DFT results

Crystal	Space group	Case	Method	Remark	Result	experiment
distorted inverse spinel lithium copper vanadate	-	-	LDA	doubtful: the cell isn't fully relaxed	maximum local spin moment 0.000 μB	ordered moment 0.31 μB (orthorhombically distorted inverse spinel, single crystal, for Cu, elastic neutron diffraction)
Ti3Nb2Al3	P63/mcm	-1.5% biaxial strain in the (10-10) plane	PET-MAD-S 1.6 (machine-learned potential)	-	energy difference ΔE with respect to the unstrained lattice 5.416 meV per atom; mean in-plane stress σ$_{∥}$ (positive = tensile) -3.275 GPa	-
EuZr3O4F6	Fm-3m	-	PBE+U	-	volume per atom 12 Å3/atom	-
monoclinic Ge$_{5}$Sn	P2/m	+2.4% biaxial strain in the (001) plane	PBEsol	-	density of states N(E) averaged over approximately E$_{F}$ ± 0.4 eV 0.088 states/eV per atom; energy difference ΔE with respect to the unstrained lattice 11.39 meV per atom; mean in-plane stress σ$_{∥}$ (positive = tensile) 3.027 GPa	-
Mo$_{2}$GaC MAX phase	-	-	r2SCAN	-	density of states N(E) averaged over approximately E$_{F}$ ± 0.2 eV 0.518 states/eV per atom	-
tetragonal Nb$_{5}$Ge$_{3}$	I4/mcm	-	PBE	-	lattice parameter along the a axis 6.701 Å; unit cell dimension c 12.06 Å; D$_{calc}$ 8.370 g/cm^3; avg. NN distance r$_{NN}$ 2.640 Å; shortest center-to-vertex distance in the Ge coordination polyhedron 2.564 Å; first-shell Ge bond distance (max.) 3.015 Å	a = 10.165, c = 5.135 Å (tetragonal, X-ray diffraction), density 8.55 g/cm³ (W5Si3 type, X-ray density)
trigonal VPt$_{2}$S$_{3}$Se$_{3}$	P3m1	-	r2SCAN	-	density of states N(E) averaged over approximately E$_{F}$ ± 0.2 eV 0.268 states/eV per atom; degree of spin polarisation around E$_{F}$ 71.12 %; maximum local spin moment 1.454 μB	-
trigonal InBNSb	P3m1	-	rev-vdW-DF2	-	volume per atom 17 Å3/atom	-
orthorhombic ordered Ge$_{0.25}$Si$_{0.75}$O$_{2}$	Cmmm	+1.6% biaxial strain in the (001) plane	TPSS	-	calculated E$_{gap}$ 3.6 eV	-
WTiO4	P-6m2	on the lattice of WMoO4	PBE+D3(BJ)	doubtful	density of states N(E) averaged over approximately E$_{F}$ ± 0.2 eV 0.147 states/eV per atom	-
orthorhombic Ca$_{3}$Mn$_{2}$O$_{7}$	Cmcm	-	PBEsol	-	magnetic moment per atom 0.5 μB/atom	-
cubic CuSr$_2$SbO$_6$	Fm$\bar{3}$m	-	PBE	-	magnetic moment per atom 0.0 μB/atom	-
cubic LiZnAuSn	F-43m	-	PBEsol	-	calculated E$_{gap}$ 0.0 eV	-
rhombohedral magnesium tin nitride	R3m	-	PW91	-	lowest optical phonon frequency at Γ (imaginary shown as negative) 114.7 cm-1	-
rhombohedral CdNiO$_{2}$	R-3m	+1.2% biaxial strain in the (0001) plane	PET-OMat-S (machine-learned potential)	-	energy difference ΔE with respect to the unstrained lattice 2.796 meV per atom; mean in-plane stress σ$_{∥}$ (positive = tensile) 3.230 GPa	-
Ge2Si2C	R3m	-	GFN1-xTB (tight binding)	-	volume per atom 18 Å3/atom	-